First-principles data

Within BEEF-vdW, monoclinic Ca4LaO(BO3)3 (Cm) is found to have a volume of 13.4 A^3/atom. When it is measured, the volume is 13.01 Å³/atom (diffraction). Within MS2, rock-salt LiCl (Fm-3m) (remark: without LO-TO splitting) is found to have a highest Γ-point phonon frequency of 201 cm^-1. Experimentally, LiCl (Fm-3m) has a highest zone-centre phonon of 201 cm⁻¹ (film, far-infrared transmission). Within HSE, AlB2-type LuB2 is found to have a lattice parameter a of 3.237 angstrom and a cell parameter along the c axis of 3.706 angstrom. Experimentally, it has a = 3.246, c = 3.704 Å (hexagonal). cubic BaSnO3 (Pm-3m) (on the r2SCAN structure) was studied in HSE06 with spin-orbit coupling, where its theoretical band gap E_g equals 2.51 eV. Experimentally, BaSnO3 (Pm-3m) has a band gap of 3.1 eV (perovskite). Cr2O3 (R-3c) was studied in r²SCAN (remark: the highest polar mode's), where its Γ-point TO mode frequency equals 614 cm^-1. orthorhombic HfAu3 (Pmmn) was studied in revPBE+D3, where its volume equals 17.5 A^3/atom. Within vdW-DF3-opt2, tetragonal SrFe2As2 (I4/mmm) (remark: in its own antiferromagnetic order) is found to have a net magnetic moment μ of 0.00 μB/atom. Within optB88-vdW, tetragonal Nb5Ge3 (I4/mcm) is found to have a formation energy per atom of -0.45 eV/atom. Within vdW-DF-cx, half-Heusler TiPtSn is found to have a volume of 19.5 A^3/atom. Experimentally, TiPtSn (F-43m) has a volume of 19.48 Å³/atom (diffraction). Nb2AlC MAX phase (P63/mmc) was studied in r2SCAN0, where its Debye temperature equals 564 K. When it is measured, the Debye temperature is 540 K (polycrystal, calorimetric, low-temperature heat capacity). X2-Y2SiO5 was studied in HSEsol, where its theoretical band gap E_g equals 6.46 eV. When it is measured, the optical gap is 6.69 eV (8 K). Within LDA, rhombohedral Ni3S2 is found to have a formation energy per atom of -0.52 eV/atom. When Ni3S2 (R32) is measured, the formation enthalpy is -216 kJ/mol (298 K). Within GGA-PBE, D024 HfPd3 (P63/mmc) is found to have a lattice parameter a of 5.665 angstrom and a cell parameter along the c axis of 9.290 angstrom. As measured, it has a = 5.595, c = 9.192 Å (DO24). PbCl2-type ThS2 (geometry optimized with r2SCAN) was studied in RPA, where its formation energy per atom equals -2.16 eV/atom. In experiments on ThS2 (Pnma), the formation enthalpy is -149.3 kcal/mol (298 K, emf). Within r²SCAN, magnesite (MgCO3) (R-3c) is found to have a K_0 of 117 GPa. In experiments on MgCO3 (R-3c), the bulk modulus is 117 GPa. Within SCAN, orthorhombic CaMgSi (Pnma) is found to have a theoretical band gap E_g of 0.13 eV. Experimentally, it has a band gap of 0.26 eV (photoemission).